DFT results

Crystal & Symmetry & experiment & Method & V/N [Å^3/atom] \\
\hline
HgCl₂ & P3m1 & HgCl2 (Pnma): volume = 27.37 Å³/atom (diffraction) & r2SCAN+rVV10 & 25.4 \\